[HSE06] HfZr2 in No. 189: DOS near E_F (about ±0.4 eV) = 0.667 states/eV per atom
[LDA] Ca4PdAg in No. 124, Pt on the Pd site (Pt(Pd)), site fraction 1/4: DOS near E_F (about ±0.4 eV) = 0.693 states/eV per atom
[PBEsol] Au2Cu(001) surface in No. 139, 11.0-Å-thick slab (remark: doubtful): electron work function = 5.12 eV
[MACE-MPA-0 (machine-learned potential)] HfMn in No. 227: formation energy = -0.23 eV per atom
[r2SCAN] Ag2In2SSe3 in No. 5: cell parameter a = 13.15 Å, unit cell dimension b = 6.124 Å, c lattice constant = 6.047 Å
[r2SCAN] Zr2AgIn in P4/mmm, (110) surface, 6.6 Å film: surface energy γ = 1.44 J m-2
[HSE06] RbSn2Br5 in No. 69: calculated largest spacing between adjacent energy levels near the Fermi level = 3.176 eV, calculated E_LUMO − E_HOMO = 3.176 eV [lab value: RbSn2Br5 (I4/mcm): optical gap = 3.2 eV (powder, optical spectroscopy)]
[PBEsol] Sr2Zn4AlSn3 in P-4m2: atomic volume = 22.6 A^3/atom
[HSE06] PdNi3(11-20) surface in No. 166, 6.4-Å-thick slab: net spin moment = 0.79 μB per atom
[HSE06] RbO4I(001) surface in No. 88, 9.7-Å-thick slab: surface energy γ = 0.13 J m-2
[PBEsol] CsUZrTe5 in No. 51, neutral U vacancy (V(U)), 32 atoms per supercell: DOS near E_F (about ±0.4 eV) = 0.864 states/eV per atom, spin polarisation of the electronic states near the Fermi level = 46.14 %, highest spin moment of any atom = 1.532 Bohr magnetons
[B1WC] ScCo in No. 221, W on the Sc site (W(Sc)), site fraction 1/16 (remark: doubtful: the moment doesn't fit the electron count, so bands are partly filled on this k-mesh): calculated E_LUMO − E_HOMO = 0.000 eV, net magnetic moment of the simulation cell (spin only) = 4.5 Bohr magnetons, highest spin moment of any atom = 1.154 Bohr magnetons
[r2SCAN] Ba4N2ClI in No. 12 (remark: doubtful): electron band mass = 0.58 mₑ
[SOGGA] L12 Fe3Ga, Cr on the Ga site (Cr(Ga)), site fraction 1/8 (remark: doubtful): DOS near E_F (about ±0.4 eV) = 0.792 states/eV per atom, spin polarisation of the electronic states near the Fermi level = -18.18 %, net magnetic moment of the simulation cell (spin only) = 50.14 Bohr magnetons, highest spin moment of any atom = 2.291 Bohr magnetons
[r2SCAN] Ti2Al5 in No. 12: formation energy = -0.22 eV per atom
[HISS] Mg2V3O8(100) surface in No. 12, 4.9-Å-thick slab: highest spin moment of any atom = 0.851 Bohr magnetons